Calculated properties

| Crystal | Space group | Case | Functional | Remark | Result | observed |
|---|---|---|---|---|---|---|
| Sr2HfTiO6 | Amm2 | (001) in-plane biaxial strain of -2% | SevenNet-0 (machine-learned potential) | - | volume 13.1 Å³/atom | - |
| vacancy-ordered double perovskite cesium hexachlorostannate(IV) | - | (001) in-plane biaxial strain of +2% | DFT-PBEsol | without LO-TO splitting | top optical phonon 285 cm-1 | unstrained Cs2SnCl6 (vacancy-ordered double perovskite, Fm-3m): highest zone-centre phonon 308 cm⁻¹ (powder, Raman spectroscopy) |